Computed values

Calculations on Cu2PtPdO4 (P2/m, #10) ([001] axis strained uniaxially by -2%) with MACE-MPA-0 (machine-learned potential) yield a volume of 11.4 Å³/atom. Calculations on SnB2VO6 (R-3, #148) ([0001] axis strained uniaxially by -0.8%) with r2SCAN yield a magnetic moment per atom of 0.10 μB/atom. With PBEsol, we obtain for WCoY2O6 (R-3, #148) (remark: doubtful) a largest single-site spin moment (m_max) of 1.932 Bohr magnetons, an electronic DOS in a window of about ±0.2 eV centered on the Fermi energy of 0.595 states/eV per atom and a DOS spin polarization near E_F of -15.55 %. With r2SCAN, we obtain for YSc2AlN4 (C2/m) (+1% biaxial strain in the (010) plane) a lattice parameter along the a axis of 10.69 angstrom, a b of 3.173 angstrom, a lattice parameter c of 5.632 angstrom, a crystallographic density D_x of 4.618 g/cm^3, an average nearest-neighbor distance of 2.201 angstrom and a smallest first-neighbour distance of scandium of 2.188 angstrom. With PET-MAD-S 1.6 (machine-learned potential), we obtain for IrHf5 (C2/m, #12) (remark: without LO-TO splitting) a highest optical phonon frequency at Γ of 162 cm^-1. With HSE06, we obtain for In4Cs4As3P (P1, #1) a computed smallest direct gap of 1.391 eV. Calculations on Ni6PdIr2Fe3 (Pmm2, #25) ((001) biaxial strain, ε = -1.2%) with PBEsol yield a lattice parameter along the a axis of 3.544 angstrom, a b of 3.572 angstrom, a lattice parameter c of 10.96 angstrom, a crystallographic density D_x of 12.09 g/cm^3, an average nearest-neighbor distance of 2.498 angstrom and a smallest first-neighbour distance of nickel of 2.451 angstrom. Calculations on NiCo3Mn4 (Amm2, #38) with PET-OMat-S (machine-learned potential) (remark: without LO-TO splitting) yield a highest optical phonon frequency at Γ of 319 cm^-1. Calculations on C4H6N2Te2Si (Pmmn) (at 1 GPa) with evGW@r2SCAN yield a computed E_g of 5.42 eV. With r2SCAN, we obtain for Sc3Zn4Si4 (Immm) a volume of 16.3 Å³/atom. Calculations on CoCuO4 (I41md) with PBEsol yield a volume of 9.0 Å³/atom. With evGW0@r2SCAN, we obtain for CH4N2Se (P4/nmm, #129) (P = 0.5 GPa) a computed E_g of 6.77 eV. With HSE06, we obtain for Cu4B4TeSSe6 (P1, #1) a crystallographic density D_x of 5.640 g/cm^3, an average nearest-neighbor distance of 2.132 angstrom, a lattice parameter along the a axis of 5.284 angstrom, a b of 6.061 angstrom and a lattice parameter c of 9.825 angstrom. Calculations on Hf3PO (Cmcm, #63) with SevenNet-l3i5 (machine-learned potential) yield a formation energy from the elements of -1.71 eV atom⁻¹. With PBEsol, we obtain for Hg2Zn5Se7 (R3m, #160) (remark: doubtful: the gap is so narrow that the bands may be crossed or inverted) a computed smallest direct gap of 0.033 eV. With r2SCAN, we obtain for VSrF6 (R-3m, #166) (opposite spins on successive (10-10) layers) a magnetic moment per atom of 0.00 μB/atom. With LDA, we obtain for Ni2RhRu7 (P3m1, #156) an electronic DOS in a window of about ±0.2 eV centered on the Fermi energy of 1.015 states/eV per atom. Calculations on Ga4AuPdZr2 (Amm2, #38) with PBEsol+DMFT yield a largest local d moment surviving at long times in the paramagnet of 0.028 Bohr magnetons, a maximum instantaneous local moment of a d shell of 0.776 Bohr magnetons and a quasiparticle mass enhancement 1/Z of 1.004. Calculations on Ge2Te2Se (Cmc21) with PBEsol yield a lattice parameter along the a axis of 3.892 angstrom, a b of 23.13 angstrom, a lattice parameter c of 5.626 angstrom, a crystallographic density D_x of 6.286 g/cm^3 and an average nearest-neighbor distance of 2.704 angstrom. Calculations on TlAgMnSnI6 (R3) with DSH yield a threshold energy for strong absorption (10 per micrometer) of 3.560 eV, a reflectivity at 589 nm of 17.52 %, a refractive index n (λ = 589 nm) of 2.440, an Im(ñ) at 589 nm of 0.000, a refractive index n (λ = 193 nm) of 1.970 and an Im(ñ) at 193 nm of 1.645. Calculations on Li4Ge2S5O (Cm, #8) with RS-DDH+SOC yield a computed smallest direct gap of 2.318 eV. With SevenNet-l3i5 (machine-learned potential), we obtain for PdCsO6Cl (P312, #149) a volume of 16.6 Å³/atom. Calculations on Zn3Cd2Se3Te2 (Cm, #8) with rSCAN (remark: doubtful: it includes the strain energy of another functional's geometry) yield a formation energy from the elements of -0.68 eV atom⁻¹. Calculations on C10H12Cl2AgN4O2 (P-1) with r2SCAN+D3(BJ) yield a volume of 10.3 Å³/atom. In the lab, MoMgO4 (C2/m) shows an optical gap of 4.97 eV (the energy at which the edge's Urbach tails converge, from 100 to 500 K, by optical absorption, on a single crystal). With HSE06, we obtain for β-MoMgO4 ([100] axis strained uniaxially by +1.5%) a computed smallest direct gap of 5.367 eV, an energy relative to the unstrained structure of 0.945 meV atom⁻¹ and a uniaxial stress (tension positive) of 1.653 GPa. With HSE06, we obtain for scheelite-type WBaO4 (I4_1/a, #88) a volume of 17.0 Å³/atom. With PBEsol, we obtain for Cu2Ni5Ti (I4/mmm, #139) ((001) biaxial strain, ε = +0.8%) an energy relative to the unstrained structure of 0.593 meV atom⁻¹ and a mean in-plane stress σ_∥ (positive = tensile) of 1.293 GPa. With LDA, we obtain for Cd2ZnSSe2 (Cmc21) a computed smallest direct gap of 0.681 eV. Calculations on Rh2B3 (P6_3/mmc, #194) with HSE06 yield an elastic modulus C33 of 640.8 GPa, an elastic modulus C44 of 130.0 GPa, a Poisson's ratio from the Hill-averaged bulk and shear moduli of 0.350, an aggregate compressional wave velocity V_P of 7.044 km/s, a polycrystalline transverse sound velocity of 3.381 km/s and a Debye temperature from elastic wave velocities of 532.6 K. With EAM (force field), we obtain for Cu3NiCo4 (R-3m, #166) a shear modulus (VRH average) of 65.54 GPa, an E_VRH of 172.7 GPa, an elastic modulus C11 of 272.4 GPa, an elastic modulus C12 of 114.1 GPa, an elastic modulus C13 of 89.96 GPa and an elastic modulus C33 of 288.7 GPa. With PBEsol, we obtain for LaTiFe2Ge2 (P-3m1) a formation energy from the elements of -0.65 eV atom⁻¹. With SCAN+rVV10, we obtain for C6H14Cl4CoP2 (P2_1/c, #14) a magnetic moment per atom of 0.11 μB/atom.